Within GGA-PBE, wurtzite ZnS in P63mc (+0.75% biaxial strain in the (0001) plane) is found to have a strain energy per atom of 0.976 meV/atom and an average in-plane stress (σ_xx + σ_yy)/2 (tensile > 0) of 1.054 GPa.
In the lab, LaTe (cubic, Fm-3m) at ambient pressure shows a density of 6.68 g/cm³ (theoretical density). In the lab, LaTe (rock-salt, Fm-3m) at ambient pressure shows a = 6.41 Å. rock salt LaTe in Fm-3m, no. 225 (at 1.5 GPa) was studied in GGA-PBEsol, where its unit-cell parameter a equals 6.342 angstrom, its density equals 6.939 g/cm³, its mean nearest-neighbour (NN) spacing equals 3.171 angstrom, its shortest bond length from Te to its first coordination sphere equals 3.171 angstrom, its longest Te–neighbour distance in the first coordination sphere equals 3.171 angstrom and its dilatation ΔV/V equals -2.267 %.
In experiments on BN (F-43m), the shear modulus is 405 GPa (cubic, polycrystal, 298 K, binderless sintered, grain size 2-12 um), the Young's modulus is 850 GPa (cubic, ceramic, 298 K), the C11 is 820 GPa, the C12 is 190 GPa (cubic (c-BN)), the C44 is 480 GPa and the Poisson's ratio is 0.15 (cubic). Within GGA-PBE, BN in F-43m, no. 216 is found to have a Hill shear modulus of 382.2 GPa, a Young's modulus (Voigt–Reuss–Hill average) of 855.4 GPa, a C11 of 781.4 GPa, a C12 of 170.6 GPa, a C44 of 444.1 GPa and a Poisson's ratio from the Hill-averaged bulk and shear moduli of 0.119.
Y2Si in R-3m, no. 166 was studied in r²SCAN, where its mean density of states in a window of roughly ±0.2 eV centred on E_F equals 0.880 states/eV per atom, its average band velocity magnitude at E_F equals 2.749 10⁵ m/s, its direction-averaged Drude plasma frequency equals 2.684 eV, its free-carrier plasma energy in the ab plane equals 2.583 eV, its Drude ħω_p (c-axis component) equals 2.874 eV and its ρ × λ (directional average) equals 25.24 10⁻¹⁶ Ω m².